| formula | space group | functional | volume [Å³/atom] | measured |
|---|---|---|---|---|
| BaRh3As2 | #12 | r²SCAN | 19.9 | - |
| C18H10S2 | #14 | r2SCAN+rVV10 | 10.2 | volume = 10.55 Å³/atom (120 K, diffraction) |